Calculated properties

| crystal | symmetry | system | experimental value | functional | volume per atom [Å3/atom] |
|---|---|---|---|---|---|
| GaAl3Sb4 | Pmm2 | - | - | MN15 | 29 |
| CsRbH4N2 | Pm | - | - | PBEsol | 16 |
| tetragonal AgCuS4Tl2 | I-4 | - | - | r2SCAN | 24 |
| trigonal O6PbPtSb | P312 | - | - | optB88-vdW | 14 |
| rhombohedral Au2BaRh | R-3m | - | - | PBEsol | 24 |
| tetragonal AgNiZn5 | P4/mmm | - | - | PBEsol | 14 |
| monoclinic Cl2Cs | C2/m | - | - | r2SCAN | 39 |
| tetragonal Al2CdS4 | P-42m | - | Al2CdS4 (I-4): volume = 22.82 Å³/atom (diffraction) | MS2 | 22 |
| tetragonal F8InLi5 | I-4m2 | - | - | r2SCAN | 9 |
| tetragonal Au2Pd2Zn | I4/mmm | - | - | r2SCAN-L | 16 |
| triclinic NP | P1 | - | - | r2SCAN+D3(BJ) | 20 |
| γ-GaSe | R3m | +1.6% uniaxial strain parallel to [1-100] | unstrained GaSe (P63/mmc): volume = 24.24 Å³/atom (diffraction) | rev-vdW-DF2 | 25 |
| rhombohedral PbSSeSn | R3m | at 1.5 GPa | - | r2SCAN | 26 |
| tetragonal Ga2O6Sr3 | I4/mmm | - | - | LDA | 13 |
| rhombohedral HgPb4Se3Te2 | R3m | - | - | optB88-vdW | 32 |
| GaAlNP | Pmc21 | - | - | PET-MAD-S 1.6 (machine-learned potential) | 15 |
| zinc-blende GaN | - | - | GaN (P63mc): volume = 11.52 Å³/atom (diffraction) | PBEsol | 11 |
| Mo | Fddd | - | Mo (Im-3m): volume = 15.58 Å³/atom (diffraction) | r2SCAN | 16 |
| orthorhombic CuHfNiRh | Pmmm | - | - | r2SCAN+rVV10 | 14 |
| trigonal CdI6RhTl | P312 | - | - | r2SCAN | 40 |
| orthorhombic AlGaTaTi | Pmmm | - | - | rMS-RPBEl | 16 |
| tetragonal ordered Mg0.8Zn0.2O | I4/mmm | -1.2% (001) biaxial strain | - | PBEsol | 9 |
| BePb4SSe4 | R3m | - | - | PBEsol | 31 |
| monoclinic Cd2HgMg2SeTe4 | Cm | -3% (010) biaxial strain | - | r2SCAN | 32 |